DFT results

anatase-type SnO2 by GGA-PBE → computed band gap Eg 1.35 eV [observed: SnO2 (rutile, P42/mnm): band gap = 3.8 eV (powder, UV-vis-NIR diffuse reflectance)]
SnSi4C5 (I-4m2) by r²SCAN → electron effective mass 0.29 m_0
Ge by PW91 → hardness (Vickers, empirical estimate) 6.579 GPa, longitudinal sound speed in the polycrystalline material 4.839 km s⁻¹, polycrystalline transverse sound velocity 2.940 km s⁻¹, Debye temperature ΘD from the average sound velocity 335.6 K [observed: Knoop hardness = 750 kgf/mm², longitudinal speed of sound = 5400 m/s (low frequency), transverse speed of sound = 3.1 km/s (293 K), Debye temperature = 374 K (pure)]
Sc2Ge2Te5 (P-3m1) by rVV10 → electron effective mass 0.52 m_0
YInSc5N7 (Cm), -1% biaxial strain in the (001) plane by PET-OMAD-S (machine-learned potential) → strain energy Es 3.122 meV/atom, mean in-plane stress (negative in compression) -4.288 GPa
RbCdF3 (Pm-3m), (110)-plane biaxial strain: -2.25% by GGA-PBE → computed smallest direct gap 4.417 eV
polar orthorhombic ZrO2, (100)-plane biaxial strain: -1% by HSE → computed band gap Eg 5.57 eV [observed: unstrained ZrO2 (phase not stated): band gap = 5.8 eV (indirect)]
BaSrZr2O6 (Fm-3m) by MACE-MPA-0+D3(BJ) (machine-learned potential) → G_VRH 90.05 GPa, Young's modulus E in the Hill approximation 227.3 GPa, elastic tensor component C11 316.1 GPa, elastic tensor component C12 80.66 GPa, elastic tensor component C44 75.21 GPa, ν (Hill average) 0.262
InN by HSE → computed band gap Eg 0.55 eV [observed: band gap = 0.72 eV]
YGaS3 (R3c), at 0.5 GPa by GGA-PBEsol → electron effective mass 0.49 m_0
AlAg (C2/m), +1% biaxial strain parallel to (100), zero out-of-plane strain by EAM (force field) → strain energy Es 2.359 meV/atom, mean in-plane stress (negative in compression) 2.147 GPa
Ti2Au3In3 (Amm2), at 6 GPa by GGA-PBEsol → maximum distance from In to its first-shell neighbors 3.058 Å, (V − V0)/V0 -4.420 %
WMoS3Se (P3m1) by GGA-PBE → computed band gap Eg 0.74 eV
NbVO4 (P-6m2) by PBE+D3(BJ) → net magnetic moment μ 0.01 μB/atom
PtAu (Fd-3m) by rSCAN (remark: doubtful: it includes the strain energy of another functional's geometry) → E_f 0.04 eV atom⁻¹
AlNbO4 (P21/c) by SevenNet-l3i5 (machine-learned potential) → atomic volume 9.7 Å³ per atom